ZrTiTa2Si2 [P4mm]
functional: HSE06
formation energy per atom: -0.68 eV atom⁻¹

Fe3MoAl2 [P3m1]
functional: PBEsol
net magnetic moment μ: 0.78 μB per atom

Ni2AuGa [P4/mmm]
functional: LDA
mean atomic volume: 12.4 Å3/atom

CdO [Fm-3m], +1.2% biaxial strain in the (001) plane
functional: MS-B86bl
mean atomic volume: 13.7 Å3/atom
measured: unstrained CdO (Fm-3m): volume 12.94 Å³/atom (diffraction)

Na2Rh [Fm-3m], P = 4 GPa
functional: r2SCAN
net magnetic moment μ: 0.00 μB per atom

MgCd3Pt4In4 [P-43m]
functional: HISS
mean density of states in a window of roughly ±0.4 eV centred on E_F: 0.356 states/eV per atom
E_mix (ref. MgPtIn and CdPtIn, both F-43m): -2.545 meV per atom

tau-MnAl [P4/mmm]
functional: PBEsol
mean density of states in a window of roughly ±0.2 eV centred on E_F: 0.539 states/eV per atom
average Fermi velocity: 4.631 10⁵ m/s
spin polarisation of the electronic states near the Fermi level: -39.04 %
highest spin magnetic moment among all atomic sites: 2.314 Bohr magnetons
measured: MnAl (τ, P4/mmm): ordered moment 1.94 μB (for Mn)

Zr2PtS4Se2 [P3m1]
functional: rSCAN
remark: doubtful: it includes the strain energy of another functional's geometry
formation energy per atom: -1.31 eV atom⁻¹

body-centered cubic Mo, uniaxial [110] strain of +1%, laterally clamped
functional: HSE06
calculated band gap: 0.00 eV
measured: unstrained Mo (Im-3m): band gap 0 eV (a metal, no gap)

Mg4AuIn [I422]
functional: HSE06
calculated band gap: 0.00 eV

Pb5SSe3Te [I4mm]
functional: PBEsol
formation energy per atom: -0.48 eV atom⁻¹

ZnCd2Al3Bi3Se3 [Cm], with the lattice vectors of ZnCd2Al3Bi3Te3
functional: r2SCAN
frequency of the lowest Γ-point optical mode (negative values denote imaginary frequencies): 42.10 1/cm

IrPS [P213], +3.6% strain applied along the [001] axis
functional: r2SCAN
frequency of the lowest Γ-point optical mode (negative values denote imaginary frequencies): 132.1 1/cm

Ti4AuSnC2 [P-6m2]
functional: HSE06
formation energy per atom: -0.80 eV atom⁻¹

MoBr3 [R-3c]
functional: PBEsol
remark: not the ground state; doubtful: two programs disagree under PBEsol
highest spin magnetic moment among all atomic sites: 2.270 Bohr magnetons

Zr6Al2GaN3 [C2/m]
functional: HSE06
bulk modulus B: 151 GPa